Simulation summary

PW91 gives alpha-magnesium antimonide (-3% biaxial strain in the (10-10) plane) a V/N of 26.1 Å³ per atom. Experiment gives unstrained Mg3Sb2 (P-3m1) a volume of 26.18 Å³/atom (diffraction). GW (G0W0 from PBE) gives rock salt cesium chloride in Fm-3m a calculated energy band gap of 7.63 eV. When CsCl (CsCl type, Pm-3m) is measured, the band gap is 8.3 eV (mostly low-temperature values).